tetragonal Ca6PSbCl6 (P4/mmm) by DFT (PBEsol) → min. optical phonon freq. at Γ (imag. as negative) 51.62 cm-1
tetragonal YNbCu2Si4 (P4mm) by PET-MAD-S 1.6 (machine-learned potential) → min. optical phonon freq. at Γ (imag. as negative) 130.1 cm-1
B8 beryllium selenide by DFT-LDA → min. optical phonon freq. at Γ (imag. as negative) -176.5 cm-1, orientationally averaged electronic relative permittivity ε_r,∞ 11.90, long-wavelength index of refraction (isotropic average) 3.450, signed birefringence (n_ε − n_ω) 0.191; vs experimental value: BeSe (F-43m): electronic permittivity 6.1
anatase (titania), uniaxially strained by -2% along [110] by GFN1-xTB (tight binding) → min. optical phonon freq. at Γ (imag. as negative) -106.0 cm-1
Al2NP (P3m1), +2% biaxial strain in the (0001) plane, other dimensions held by DFT (PBEsol) → min. optical phonon freq. at Γ (imag. as negative) 147.7 cm-1
cubic TiNbRu2 (Fm-3m), at a pressure of 5 GPa by DFT (PBEsol) → min. optical phonon freq. at Γ (imag. as negative) 187.4 cm-1
trigonal GePbCSn (P3m1) by SevenNet-l3i5 (machine-learned potential) → min. optical phonon freq. at Γ (imag. as negative) 35.43 cm-1
rhombohedral Cd5SSe2Te2 (R3m) by Stillinger-Weber (force field) → min. optical phonon freq. at Γ (imag. as negative) 35.18 cm-1
monoclinic InYAlN3 (P21) by PET-OMat-S+D3(BJ) (machine-learned potential) → min. optical phonon freq. at Γ (imag. as negative) 112.5 cm-1
cubic Li2MgSn (Fm-3m), at the lattice parameters of Li2MgPb by DFT (PBE) → min. optical phonon freq. at Γ (imag. as negative) 118.5 cm-1
GeZr2O6 (Immm) by MACE-MPA-0 (machine-learned potential) → min. optical phonon freq. at Γ (imag. as negative) -203.0 cm-1
tetragonal Pb2GeSn (P-4m2) by DFT (PBEsol) → min. optical phonon freq. at Γ (imag. as negative) 20.31 cm-1
tetragonal Al2CoCu (P4/mmm), under uniaxial strain of +2.4% in the [110] direction, other dimensions fixed by MACE-MPA-0 (machine-learned potential) → min. optical phonon freq. at Γ (imag. as negative) 115.3 cm-1
cubic ScPdZnAl (F-43m) by MACE-MPA-0 (machine-learned potential) → min. optical phonon freq. at Γ (imag. as negative) 93.44 cm-1
gallium(III) nitride (GaN), two-dimensional (2D) nanosheet by PET-OMAD-S (machine-learned potential) → min. optical phonon freq. at Γ (imag. as negative) 272.4 cm-1
In2SeS (P-6m2) by MACE-MPA-0+D3(BJ) (machine-learned potential) → min. optical phonon freq. at Γ (imag. as negative) 23.74 cm-1
trigonal BAlSb2 (P3m1) by DFT (PBEsol) → min. optical phonon freq. at Γ (imag. as negative) 47.74 cm-1
Al4SbP3 (P-43m), +2% uniaxial strain along [001] by AM05 → min. optical phonon freq. at Γ (imag. as negative) 98.43 cm-1
orthorhombic ruthenium diboride (RuB2) (Pmmn) by MACE-MPA-0 (machine-learned potential) → min. optical phonon freq. at Γ (imag. as negative) 148.4 cm-1
nickelskutterudite (NiAs3) (Im-3) by DFT (PBEsol) → min. optical phonon freq. at Γ (imag. as negative) 94.84 cm-1
RbBH8O7 (P-1) by MACE-MPA-0+D3(BJ) (machine-learned potential) → min. optical phonon freq. at Γ (imag. as negative) 28.50 cm-1
RuSi2 (Fm-3m), on the lattice of CoSi2 by MACE-MPA-0 (machine-learned potential) → min. optical phonon freq. at Γ (imag. as negative) 357.7 cm-1
InS, sheet, -1.5% uniaxial strain in its plane, at right angles to a shortest lattice vector by PET-OMAD-S (machine-learned potential) → min. optical phonon freq. at Γ (imag. as negative) 34.31 cm-1
trigonal InGa3B2N6 (P3m1) by PET-OMAD-S (machine-learned potential) → min. optical phonon freq. at Γ (imag. as negative) 62.73 cm-1